Calculated properties

[DFT-HSE06] Sr15PdTi16O48 (space group I4mm): calculated bandgap energy = 3.55 eV
[DFT-HSE06] PbMoO4 (space group I41/amd): calculated bandgap energy = 3.97 eV
[DFT-HSE06] CaMgW2O8 (space group P2_1/c, no. 14): calculated bandgap energy = 6.62 eV
[DFT-r2SCAN] NaW2Si5P7 (space group P2/m, no. 10): calculated bandgap energy = 0.37 eV
[DFT-HSE06] RbNaCa2I6 (space group R-3): calculated bandgap energy = 5.13 eV
[DFT-HSE06] Re2O7 (space group R-3, no. 148): calculated bandgap energy = 5.04 eV
[DFT-r2SCAN] Sr9Bi3Ir8O36 (space group R3, no. 146): calculated bandgap energy = 0.16 eV
[DFT-HSE06] WTe4O5F20 (space group P-1, no. 2): calculated bandgap energy = 5.31 eV
[DFT-HSE06] Al3CrO6 (space group R3, no. 146): calculated bandgap energy = 5.63 eV
[DFT-r2SCAN] Rh7CuGe8 (space group Cm): calculated bandgap energy = 0.00 eV
[DFT-r2SCAN] HfFeP6 (space group C2/m, no. 12): calculated bandgap energy = 0.00 eV
[DFT-r2SCAN] Ta5Sn2C4 (space group R-3m, no. 166): calculated bandgap energy = 0.00 eV
[DFT-r2SCAN] Cu11Au7Si2 (space group P1): calculated bandgap energy = 0.00 eV
[DFT-HSE06] luzonite Ga0.75Al0.25As (space group P-43m, no. 215): calculated bandgap energy = 1.66 eV [measured: Ga0.75Al0.25As (alloy, F-43m): band gap 1.81 eV (film, 300 K, direct, reflectivity)]
[r²SCAN+D4] HfMo6S14Br6Cl6 (space group R-3m, no. 166): calculated bandgap energy = 2.10 eV
[DFT-r2SCAN] Na6O(CO3)2 (space group R-3): calculated bandgap energy = 2.46 eV
[DFT-HSE06] NaWS3 (space group P-1, no. 2): calculated bandgap energy = 2.32 eV
[DFT-r2SCAN] BeAl4SbAs3Te (space group Cm): calculated bandgap energy = 1.33 eV
[DFT-r2SCAN] CaFe2Pt (space group Cmcm, no. 63): calculated bandgap energy = 0.00 eV
[DFT-HSE06] BeB12H12 (space group I4/mcm, no. 140): calculated bandgap energy = 6.66 eV
[DFT-HSE06] Sr2LaAlO5 (space group C2, no. 5): calculated bandgap energy = 5.34 eV
[B3LYP] chalcopyrite BeSiAs2 (space group I-42d, no. 122): calculated bandgap energy = 2.30 eV
[DFT-HSE06] BeAu2O4 (space group I4_1/a, no. 88): calculated bandgap energy = 2.49 eV
[DFT-HSE06] Rb5Ti4O6F9 (space group C2/c): calculated bandgap energy = 4.48 eV
[DFT-HSE06] Ca10(O2)(PO4)6 (space group P-3): calculated bandgap energy = 5.08 eV
[DFT-r2SCAN] CaPt10Cu18Zn3 (space group P4/mmm, no. 123): calculated bandgap energy = 0.00 eV
[GW (G₀W₀@r²SCAN)] Tl2SrTe2 (space group R-3m, no. 166), start: r²SCAN: calculated bandgap energy = 1.93 eV
[DFT-r2SCAN] HfGe (space group P2_13, no. 198): calculated bandgap energy = 0.00 eV [measured: HfGe (Pnma): band gap 0 eV (metallic, no gap)]
[DFT-HSE06] Na2Y3AgTe6 (space group C2/m, no. 12): calculated bandgap energy = 1.77 eV
[r²SCAN+rVV10] ordered SnSe0.5S0.5 (space group R3m, no. 160): calculated bandgap energy = 0.46 eV
[DFT-r2SCAN] MoRe3Al2 (space group P4mm, no. 99): calculated bandgap energy = 0.00 eV
[r²SCAN+rVV10] Sn2(OH)Cl2F3 (space group P1, no. 1): calculated bandgap energy = 3.43 eV